With HSE06+D3(BJ), we obtain for orthorhombic Ge1 Hf1 Se1 Te3 (space group Cmc2₁) a theoretical direct gap Eg,dir of 1.124 eV. With SCAN0, we obtain for tetragonal copper cadmium gallium sulfide (CuCd₂GaS₄) (space group I4̄2m) a theoretical direct gap Eg,dir of 2.753 eV. Calculations on monoclinic C₁₃H₁₁Br₂N₂Sb (space group Cm) (ε_biax = -1% in the (001) plane) with HSE06 yield a theoretical direct gap Eg,dir of 3.003 eV, a ΔE vs. the undeformed cell of 0.063 meV atom⁻¹ and a mean in-plane stress σ∥ (positive = tensile) of -0.077 GPa. With HSE06, we obtain for orthorhombic trilead tetraoxide (space group Pbam) (3 GPa) a theoretical direct gap Eg,dir of 2.392 eV and a hole effective mass (harmonic mean over directions) of 0.426 m_e. Calculations on triclinic C₄H₈N₂O₂Se (space group P1̄) ([010] axis strained uniaxially by +1.5%) with DSH yield a theoretical direct gap Eg,dir of 5.152 eV. Calculations on monoclinic Na1 Sb1 Se2 (space group C2/c) with r²SCAN (remark: doubtful: the result may owe much to the strain of another method's geometry) yield a theoretical direct gap Eg,dir of 0.357 eV. When Na1 Sb1 Se2 (Fm-3m) is measured, the band gap is 1.3 eV (298 K, approximate). With PBEsol, we obtain for monoclinic yttrium lutetium tantalum oxide (Y₃Lu₃Ta₂O₁₄) (space group C2) (+1.2% shear deformation between [010] and [001]) a theoretical direct gap Eg,dir of 3.558 eV. Calculations on Ga4Al3As7 (space group C2) (C2 order with 48% unlike pairs) with LDA yield a theoretical direct gap Eg,dir of 1.137 eV. Calculations on monoclinic C₁₀H₉BrClNO₂ (space group P2₁) with r²SCANh yield a theoretical direct gap Eg,dir of 4.917 eV. Calculations on monoclinic gold niobium sulfide (AuNbS₃) (space group P2₁/m) with HSE06+D3(BJ) yield a theoretical direct gap Eg,dir of 0.772 eV. With HSE06, we obtain for rhombohedral yttrium gallium arsenide (YGa₆As₇) (space group R3m) a theoretical direct gap Eg,dir of 1.181 eV. Calculations on monoclinic aluminum gallium niobium oxide (AlGaNb₂O₈) (space group Cm) ([001] axis strained uniaxially by +0.5%) with r²SCAN yield a theoretical direct gap Eg,dir of 4.243 eV. With HSE06@PBE, we obtain for tetragonal Ag2 Na1 P1 S4 (space group I4̄2m) a theoretical direct gap Eg,dir of 3.156 eV. Calculations on rhombohedral caesium tribromide (space group R3̄m) with LDA yield a theoretical direct gap Eg,dir of 2.367 eV. Calculations on Li2HfF6 (space group P-31m) (at 9 GPa) with QSGW (remark: doubtful: the step to a band edge, which was taken from another method's bands, may not hold here) yield a theoretical direct gap Eg,dir of 14.12 eV. With r²SCAN+D4, we obtain for AlGa4NP4 (space group R3m) (-4.5% biaxial strain in the (0001) plane, other dimensions held) a theoretical direct gap Eg,dir of 0.410 eV. With r²SCAN, we obtain for tetragonal scandium orthoniobate (space group I4₁/a) a theoretical direct gap Eg,dir of 4.075 eV. As measured, ScNbO4 (monoclinic wolframite-type, P2/c) has a band gap of 4.8 eV (powder, UV-vis diffuse reflectance). With PBEsol, we obtain for BaPtS3 (space group P63/mmc) a theoretical direct gap Eg,dir of 0.775 eV. With rev-vdW-DF2, we obtain for orthorhombic Al1 B1 N2 (space group Pmm2) (8 GPa) a theoretical direct gap Eg,dir of 2.878 eV. Calculations on Ba2CaB2Se6 (space group C2/m) with HSE06 yield a theoretical direct gap Eg,dir of 2.640 eV and a hole effective mass (harmonic mean over directions) of 0.563 m_e. With LDA (VWN), we obtain for 4H-stannic sulfide ([112̄0] axis strained uniaxially by +2%) a theoretical direct gap Eg,dir of 1.391 eV. As measured, unstrained SnS2 (CdI2 type, P-3m1) has a smallest direct gap of 2.88 eV (single crystal, forbidden direct transitions, optical absorption). With r²SCAN, we obtain for cubic Ge2 Hf1 O6 Sr1 (space group F4̄3m) a theoretical direct gap Eg,dir of 2.751 eV. Calculations on chalcopyrite CuBSe₂ (ε_biax = -4.5% in the (001) plane) with SOGGA11-X yield a theoretical direct gap Eg,dir of 4.754 eV and a 50th-percentile optical transition energy of 8.123 eV. Calculations on a sheet of Sb2S3 (+0.8% uniaxial strain along a shortest lattice vector) with r²SCAN yield a theoretical direct gap Eg,dir of 1.696 eV. With HSE06, we obtain for Hg4P6N12S (space group I-43m) a theoretical direct gap Eg,dir of 3.467 eV. Calculations on hexagonal barium palladium oxide (BaPdO₃) (space group P6₃/mmc) with HSE06 yield a theoretical direct gap Eg,dir of 3.468 eV. Calculations on orthorhombic corrosive sublimate (space group Pnma) (ε_biax = +4.5% in the (100) plane) with HSE06+D3 yield a theoretical direct gap Eg,dir of 4.512 eV, a ΔE vs. the undeformed cell of 5.092 meV atom⁻¹ and a mean in-plane stress σ∥ (positive = tensile) of 0.586 GPa. Experimentally, unstrained HgCl2 (Pnma) has a band gap of 4.4 eV. Calculations on rhombohedral silver bismuth diselenide (space group R3̄m) with M11 yield a theoretical direct gap Eg,dir of 5.494 eV and a 50th-percentile optical transition energy of 7.109 eV. Calculations on Ba3As2S8 (space group P-3m1) (-0.75% biaxial strain in the (0001) plane) with DD-r²SCANH yield a theoretical direct gap Eg,dir of 2.674 eV and a 50th-percentile optical transition energy of 7.777 eV. Calculations on CGa4I6O (space group R3m) (at 1 GPa) with r²SCAN+D4 yield a theoretical direct gap Eg,dir of 1.790 eV. With HSE06, we obtain for AgC5N6H3 (space group P21/c) (+2.4% uniaxial strain along [001]) a theoretical direct gap Eg,dir of 3.216 eV. With r²SCAN, we obtain for monoclinic gallium aluminum phosphide (Ga₂AlP₃) (space group Cm) a theoretical direct gap Eg,dir of 1.907 eV.